{"formula": "Sc4Ir2Si", "sg": "R-3m", "xc": "MACE-MPA-0 (machine-learned potential)", "mean atomic volume [Å^3/atom]": 18.8}
{"formula": "AgTaN2 (silver tantalum nitride)", "sg": "#122", "xc": "DFT-PBEsol", "mean atomic volume [Å^3/atom]": 14.4}
{"formula": "Mg5La2Y", "sg": "I4/mmm", "xc": "DFT-r2SCAN", "mean atomic volume [Å^3/atom]": 28.0}
{"formula": "ordered BaLaSb0.75As0.25", "sg": "#38", "xc": "DFT-r2SCAN", "mean atomic volume [Å^3/atom]": 37.4}
{"formula": "SrCrF6 (strontium chromium fluoride)", "sg": "#166", "xc": "MACE-MPA-0 (machine-learned potential)", "mean atomic volume [Å^3/atom]": 13.7, "lab value": "volume = 12.52 Å³/atom (diffraction)"}
{"formula": "ordered PbS0.25Te0.5Se0.25", "sg": "#139", "xc": "DFT-r2SCAN", "mean atomic volume [Å^3/atom]": 31.6}
{"formula": "Mn2SnF6 (manganese tin fluoride)", "sg": "#162", "xc": "PET-OMat-S (machine-learned potential)", "mean atomic volume [Å^3/atom]": 15.7}
{"formula": "Zr-Nb-Ni compound ZrNb7Ni", "sg": "#44", "xc": "DFT-r2SCAN", "mean atomic volume [Å^3/atom]": 17.7}
{"formula": "La3CBi", "sg": "#221", "xc": "DFT-PBEsol", "mean atomic volume [Å^3/atom]": 27.4}
{"formula": "Heusler TiNi2Ga", "sg": "#225", "xc": "DFT-PBEsol", "mean atomic volume [Å^3/atom]": 12.3, "lab value": "volume = 12.71 Å³/atom (diffraction)"}
{"formula": "Mg3PtGa3Ge2 (magnesium platinum gallium germanide)", "sg": "#189", "xc": "DFT-r2SCAN", "mean atomic volume [Å^3/atom]": 17.6}
{"formula": "ordered In0.25Ga0.75Se0.75S0.25", "sg": "#6", "xc": "PET-OMat-S+D3(BJ) (machine-learned potential)", "mean atomic volume [Å^3/atom]": 24.9}
{"formula": "ordered Zr0.5Ti1.5V3Ir", "sg": "#160", "xc": "PET-MAD-S 1.6 (machine-learned potential)", "mean atomic volume [Å^3/atom]": 15.5}
{"formula": "Sc2C3N6", "sg": "#12", "xc": "OFR2", "mean atomic volume [Å^3/atom]": 10.8}
{"formula": "RbAgInCl6 (rubidium silver indium chloride)", "sg": "#5", "xc": "PET-OMat-S (machine-learned potential)", "mean atomic volume [Å^3/atom]": 32.6}
{"formula": "ordered Mg0.5Cd0.5Te0.25S0.75", "sg": "#8", "xc": "SOGGA", "mean atomic volume [Å^3/atom]": 25.7}